cubic CsF₆In₂Mo (Fm-3m, no. 225)
functional: DFT-PBE
maximum site-projected spin moment: 1.628 μ_B

Gd2O3 (P-3m1), on the lattice of Y2O3
functional: DFT-PBEsol
remark: without LO-TO splitting
highest optical phonon frequency at Γ: 508 cm⁻¹
lab value: unstrained Gd2O3 (Ia-3): highest zone-centre phonon 569 cm⁻¹ (powder, Raman)

orthorhombic Hf₂VZr (Imm2, no. 44), (001) plane strained biaxially by -1%
functional: DFT-PBE
atomic volume: 20.4 Å3/atom

tetragonal AgIO₄ (I-42m, no. 121), (001) plane strained biaxially by +0.5%
functional: MACE-MPA-0+D3(BJ) (machine-learned potential)
strain energy: 0.092 meV per atom
mean in-plane normal stress in the tension-positive convention: 0.191 GPa